{"formula": "B2 CoAl", "sg": "Pm-3m", "case": "biaxially strained by +1% in the (111) plane", "xc": "EAM (force field)", "volume [Å³ per atom]": 13}
{"formula": "Ba2ZrPbO6", "sg": "Fm-3m", "case": "-1% strain applied along the [111] axis", "xc": "PBEsol", "volume [Å³ per atom]": 15}
{"formula": "NaLiTeO4", "sg": "I-4", "case": "+1.6% strain applied along the [110] axis", "xc": "PBEsol+D3(BJ)", "volume [Å³ per atom]": 15}
{"formula": "Co3Ge2", "sg": "R-3m", "xc": "PBEsol", "volume [Å³ per atom]": 12}
{"formula": "La2InGa", "sg": "P4/mmm", "xc": "SCAN", "volume [Å³ per atom]": 29}
{"formula": "CdMoF6", "sg": "R-3", "xc": "HSE06", "remark": "doubtful: it relaxed to a cell whose proportions differ from the given one's by over 8%", "volume [Å³ per atom]": 17}
{"formula": "LaAu4Pd", "sg": "F-43m", "xc": "PET-MAD-S 1.6 (machine-learned potential)", "volume [Å³ per atom]": 20}
{"formula": "L12 Fe3Pt", "sg": "Pm-3m", "xc": "r2SCAN+rVV10", "volume [Å³ per atom]": 13, "observed": "volume 12.97 Å³/atom (diffraction)"}
{"formula": "Na3In3SeS5", "sg": "P31m", "xc": "r²SCAN", "volume [Å³ per atom]": 22}
{"formula": "Sc3ZnC", "sg": "Pm-3m", "xc": "AM05", "volume [Å³ per atom]": 18}
{"formula": "MgPb3Sn2Te6", "sg": "C2/m", "xc": "HSE06", "volume [Å³ per atom]": 32}
{"formula": "SnPb3Se2Te2", "sg": "Fmm2", "xc": "HSE06", "volume [Å³ per atom]": 32}
{"formula": "CdSe", "sg": "C2/m", "xc": "PET-OMAD-S (machine-learned potential)", "volume [Å³ per atom]": 22, "observed": "CdSe (P63mc): volume 28.05 Å³/atom (diffraction)"}
{"formula": "MgZrGa2", "sg": "P4/mmm", "xc": "SOGGA", "volume [Å³ per atom]": 17}
{"formula": "ScIn3", "sg": "Fm-3m", "xc": "BEEF-vdW", "volume [Å³ per atom]": 26, "observed": "ScIn3 (Pm-3m): volume 22.18 Å³/atom (diffraction)"}
{"formula": "Cu2MgI4", "sg": "I-42m", "xc": "PBEsol", "volume [Å³ per atom]": 31}